Simulation summary

[r2SCAN] PdPtOTe (space group #25) (remark: doubtful: it includes the strain energy of another functional's geometry): E_form = -0.3 eV atom⁻¹
[PBE] Cs₆OCl₄ (space group #167), biaxially strained by -1% in the (0001) plane: unit-cell parameter a = 13.42 Å, length of lattice vector c = 17.01 Å, density = 3.586 g/cm3, average nearest-neighbor distance = 3.113 Å, minimum first-shell coordination distance d_min of Cs = 2.868 Å, longest Cs–X distance (X = first-shell neighbor) = 2.868 Å [experiment: unstrained Cs6OCl4 (R-3c): a = 13.247, c = 16.58 Å (diffraction)]
[LDA] LiGa (space group Fd-3m), on the lattice of LiAl (remark: doubtful): mean density of states in a window of roughly ±0.2 eV centred on E_F = 0.144 states/eV per atom
[AM05] AuGaSeTe (space group #99): mean density of states in a window of roughly ±0.2 eV centred on E_F = 0.461 states/eV per atom, mean magnitude of the group velocity on the Fermi surface = 6.795 10⁵ m/s
[LAK] SnGeSi₂O₈ (space group #71), +2% uniaxial strain parallel to [100]: volume = 9 Å³ per atom
[LDA+U] H2NiO2 (space group P-3m1), at 0.5 GPa: volume = 7 Å³ per atom [experiment: H2NiO2 (P-3m1) at ambient pressure: volume 7.80 Å³/atom (293 K, diffraction)]
[PBEsol] ferruccite (NaBF4) (space group Cmcm) (remark: without LO-TO splitting): highest phonon wavenumber at q = 0 (without LO–TO splitting) = 1085 1/cm
[PBE] BaPbSn₂O₆ (space group #123): m_e* = 0.21 m0